Calculated properties

vdW-DF-cx gives alpha-Al₄SiC₄ a computed minimum vertical band gap of 1.810 eV. In experiments on it, the smallest direct gap is 3.2 eV (hexagonal wurtzite-type Al4SiC4, phase modulated spectroscopic ellipsometry).

GW (G0W0 from r2SCAN) predicts that triclinic MgLiCuSnSTe₃ (P1, No. 1) has a computed minimum vertical band gap of 1.320 eV and a 50th-percentile optical transition energy of 4.893 eV.